crystal	space group	case	measured	theory	mean atomic volume [Å³ per atom]
In4AlAs3Sb2	Imm2	-	-	DFT (r2SCAN)	29.9
C40 TaSi2	P6422	-1.5% biaxial strain in the (0001) plane	unstrained TaSi2 (P6422): volume 14.47 Å³/atom (diffraction)	DFT (r2SCAN)	14.1